Calculations on GaAlO3 (No. 161) (-2% (11-20) biaxial strain) with PBE+D3 yield an elastic strain energy of 10.08 meV atom⁻¹ and a mean in-plane stress σ_∥ (positive = tensile) of -8.971 GPa.
Calculations on ordered W0.5Mo0.5S1.75Se0.25 (No. 156) (under 2 GPa) with rev-vdW-DF2 yield a volume per atom of 17.6 Å³/atom.
With PBEsol, we obtain for ordered Ga0.5Al0.5N (No. 156) (ordered, space group P3m1, 38% unlike pairs) a volume per atom of 10.9 Å³/atom.
Calculations on ordered Hf0.5Zr0.5GeO4 (No. 82) with SevenNet-0+D3(BJ) (machine-learned potential) yield a volume per atom of 10.5 Å³/atom.
Calculations on SiC3 (No. 44) (+3% [100] uniaxial strain) with PW91 yield a computed lowest direct bandgap of 1.201 eV.
With PBE, we obtain for Mo2SSe3 (P-3m1) (P-3m1 order with 5% unlike pairs) (remark: doubtful: it includes the strain energy of another functional's geometry) a heat of formation of -0.71 eV atom⁻¹.
With PBE0@PBE, we obtain for ordered W0.5Mo0.5O3 (No. 6) (-1.5% (001) biaxial strain) a computed lowest direct bandgap of 4.395 eV.
With r2SCAN+D3(BJ), we obtain for Hf3S2Se3Te (No. 156) (-1.2% (0001) biaxial strain) a computed E_g of 0.00 eV.
Calculations on w-BN (P63mc) (+1.5% biaxial strain in the (10-10) plane, other dimensions held) with PBEsol yield a lowest optical phonon frequency at Γ (imaginary shown as negative) of 464.6 cm⁻¹, a relative permittivity ε_r (electronic contribution, averaged over directions) of 4.670 and an isotropically averaged refractive index n(λ → ∞) of 2.161. Experimentally, unstrained BN (cubic) has an electronic permittivity of 4.5 (polycrystal, 298 K, hot-pressed compact of crystallites, infrared reflectivity oscillator analysis). Experimentally, unstrained BN (zincblende, F-43m) has a refractive index of 2.117 (nominally at 540-590 nm).
With PBEsol, we obtain for ordered Hf0.5Zr0.25Ti0.25O2 (No. 6) (-3% (001) biaxial strain) a volume per atom of 10.8 Å³/atom.
Calculations on ordered Sn0.5Ge0.5Se0.5Te0.5 (No. 25) (-0.75% (001) biaxial strain) with PBEsol yield a distance from Te to its farthest first-shell neighbor of 3.107 Å and a strain perpendicular to the (001) plane of 0.610 %.
With r²SCAN, we obtain for alpha-Ta a bulk elastic modulus of 200 GPa. As measured, Ta (Im-3m) has a bulk modulus of 200 GPa.
Calculations on PbSi6C (P1) with PBEsol yield a density ρ of 4.327 g cm⁻³, an average nearest-neighbor distance of 2.164 Å, a unit-cell edge length a of 3.630 Å, a b of 6.403 Å, a c of 6.758 Å and a mean distance d_avg of the 4 nearest atoms from the Pb site of 2.682 Å.
Calculations on calcite-type AlBO3 (R-3c) (+1.5% biaxial strain in the (0001) plane) with PBEsol yield a strain perpendicular to the (0001) plane of -0.826 %.
With r²SCAN, we obtain for MgLiC12 (No. 191) a lowest optical phonon frequency at Γ (imaginary shown as negative) of 95.08 cm⁻¹.
Calculations on WO3 (No. 167) with GW (G0W0 from PBEsol) yield a computed lowest direct bandgap of 1.137 eV. As measured, WO3 (P21/c) has a smallest direct gap of 3.5 eV (direct optical gap, photoelectrochemical).
With r²SCAN, we obtain for NiCoTe2 (No. 164) (under 20 GPa) (remark: without LO-TO splitting) a top zone-centre optical mode of 287 cm⁻¹.
With PBEsol, we obtain for SiO2 (No. 33) (remark: doubtful) a b of 7.068 Å.
With Stillinger-Weber (force field), we obtain for ordered Cd0.4Zn0.6S0.6Se0.4 (No. 160) (-1.5% [0001] uniaxial strain) a volume per atom of 22.8 Å³/atom.
Calculations on SnMgO2 (No. 187) (in the MgZnO2 lattice) with revPBE yield a density of states N(E) averaged over approximately E_F ± 0.2 eV of 0.175 states/eV per atom and a ⟨v_F⟩ of 3.977 10⁵ m/s.
With PET-OMat-S (machine-learned potential), we obtain for ordered Cd0.25Zn0.75O (No. 156) a volume per atom of 13.5 Å³/atom.
Calculations on PbGeSTe (No. 160) with revTPSS yield an electron effective mass m* of 0.15 m₀.
With PBEsol, we obtain for AuPd (No. 166) (+0.8% (0001) biaxial strain) a strain perpendicular to the (0001) plane of -0.796 %.
With RPBE, we obtain for NiSe (No. 216) a density of states N(E) averaged over approximately E_F ± 0.2 eV of 0.976 states/eV per atom and a ⟨v_F⟩ of 5.427 10⁵ m/s.
Calculations on Hf2CaSnO6 (No. 38) with vdW-DF yield an electron effective mass m* of 0.88 m₀.
Calculations on ordered In0.75Ga0.25Te (No. 121) with PBEsol yield a volume per atom of 29.7 Å³/atom.
With LDA, we obtain for B2NP (No. 164) a density of states N(E) averaged over approximately E_F ± 0.2 eV of 0.287 states/eV per atom and a ⟨v_F⟩ of 9.691 10⁵ m/s.
With PBEsol, we obtain for TaSiCSn (No. 25) (remark: without LO-TO splitting) a top zone-centre optical mode of 817 cm⁻¹.
Calculations on GeC2O6 (No. 21) with r²SCAN yield a volume per atom of 10.5 Å³/atom.
Calculations on Al4Cu3Ti7 (No. 99) with LDA yield a computed E_g of 0.00 eV.
With PBEsol0, we obtain for ordered GaTe0.25Se0.5S0.25 (No. 156) a computed E_g of 1.76 eV.
With LDA, we obtain for NiPdSi2 (No. 31) a density of states N(E) averaged over approximately E_F ± 0.2 eV of 0.291 states/eV per atom.